Calculated properties

compound	symmetry	case	functional	remark	volume [Å³/atom]	experiment
C8H6Se2	P21/c	at 6 GPa	PBEsol+D3(BJ)	-	9.1	-
Rh1 Ru1	P-3m1	under uniaxial strain of +1% in the [11-20] direction	MACE-MPA-0 (machine-learned potential)	-	14.0	-
Ni2HfSi	Pmma	-	MACE-MPA-0 (machine-learned potential)	-	13.6	-
Mg3 Mo1 N4	Pmn2_1	biaxial ε∥ = +0.75%, (010) plane	HSE06 hybrid DFT	-	12.8	-
Al4 As4 In1 Sb1	R3m	biaxial ε∥ = -1%, (0001) plane	HSE06 hybrid DFT	-	24.8	-
Cs1 Na2 Sb1	R-3m	-	HSE06 hybrid DFT	-	39.3	-
V	Im-3m	under uniaxial strain of +0.75% in the [111] direction	DFT (PBEsol)	-	13.0	unstrained V (Im-3m): volume 13.85 Å³/atom (diffraction)
ramsdellite TiO2	Pnma	biaxial ε∥ = -1%, (100) plane	DFT (PBEsol)	-	11.2	unstrained TiO2 (Pnma): volume 11.43 Å³/atom (diffraction)
As1 Cd6 Cs3 P5 Rb3	P31m	under uniaxial strain of -2.25% in the [1-100] direction	PET-OMAD-S (machine-learned potential)	-	30.7	-
CdSiP2	P-4m2	-	DFT (PBEsol)	-	21.0	-
Cr1 In1	P4/nmm	-	DFT (PBEsol)	not the ground state; doubtful	16.8	-
O3 Pb1 Zr1	Pbam	biaxial ε∥ = +3%, (001) plane	PET-OMat-S (machine-learned potential)	-	15.3	unstrained O3 Pb1 Zr1 (Pbam): volume 14.27 Å³/atom (100 K, diffraction)